First-principles data

r2SCANh predicts that orthorhombic Hg₃MgSe₂Te₂ [No. 35] has a computed minimum direct band gap of 0.684 eV.

r2SCAN gives Mn3Rh [P-4m2] a mean atomic volume of 14.2 Å3/atom.

PBEsol+DMFT predicts that VPt3 [Pm-3m] has a long-time d-shell moment in the paramagnet (maximum over sites) of 1.358 μ_B, a max. d-shell μ_inst of 2.221 μ_B and a mass enhancement factor of 2.088.

MACE-MPA-0 (machine-learned potential) predicts that orthorhombic Pb₃Mg₂S₃Se₂ [No. 44] has a formation energy from the elements of -0.79 eV per atom.

mBEEF predicts that orthorhombic Ag₂RaSiTe₄ [No. 23] has a direction-averaged hole mass mh (harmonic mean) of 0.315 m0.

MACE-MPA-0 (machine-learned potential) predicts that orthorhombic CoV₄ [No. 69] (pressure: 12 GPa) has a G_VRH of 67.64 GPa, an aggregate Young's modulus Y (VRH) of 185.8 GPa, a Poisson's ratio from the Hill-averaged bulk and shear moduli of 0.374, a polycrystalline longitudinal sound velocity of 6.804 km s⁻¹, a transverse sound velocity vt of the polycrystalline aggregate of 3.056 km s⁻¹ and a Debye temperature from elastic wave velocities of 447.7 K.

PBEsol predicts that monoclinic Ag₈TaZr [No. 12] (remark: without LO-TO splitting) has a highest Γ-point phonon frequency of 205 cm^-1.

GFN1-xTB (tight binding) gives monoclinic Pb₅Se₅S [No. 12] a mean atomic volume of 26.2 Å3/atom.

evGW@r2SCAN predicts that tetragonal AlKSe₂ [No. 122] (pressure: 8 GPa) has a computed minimum direct band gap of 4.825 eV.

In the lab, unstrained ScNbO4 (monoclinic wolframite-type, P2/c) shows a band gap of 4.8 eV (powder, UV-vis diffuse reflectance). evGW0@r2SCAN gives orthorhombic scandium niobate (ScNbO₄) [No. 65] (uniaxial [100] strain of +1.6%) a computed band gap of 3.80 eV.

vdW-DF2 predicts that PdNiSn [P4/nmm] (remark: doubtful: the cell is unstable against strain in DFT) has an elastic stiffness constant C11 of 108.4 GPa, an elastic stiffness constant C12 of 73.74 GPa, an elastic stiffness constant C13 of 80.95 GPa, an elastic stiffness constant C33 of 140.6 GPa and an elastic stiffness constant C44 of -11.43 GPa.

PBEsol predicts that orthorhombic Sr₃BaO₃ [No. 44] (under biaxial strain of -1% in the (001) plane) (remark: doubtful: the gap is so narrow that the bands may be inverted) has a direction-averaged hole mass mh (harmonic mean) of 0.474 m0.

PBEsol gives Lu4FeMg3 [P4/mmm] an elastic stiffness constant C33 of 67.77 GPa, an elastic stiffness constant C44 of 42.94 GPa, a Poisson's ratio from the Hill-averaged bulk and shear moduli of 0.262, a polycrystalline longitudinal sound velocity of 3.572 km s⁻¹, a transverse sound velocity vt of the polycrystalline aggregate of 2.029 km s⁻¹ and a Debye temperature from elastic wave velocities of 236.7 K.

PBEsol gives trigonal SiSn [No. 156] a conduction-band effective mass of 0.13 m0.

LDA predicts that rhombohedral Sn₃In₂Ni₃ [No. 166] (remark: without LO-TO splitting) has a highest Γ-point phonon frequency of 276 cm^-1.

PBEsol+DMFT predicts that orthorhombic NiCo₅ZrGe₆ [No. 35] has a computed band gap of 0.00 eV.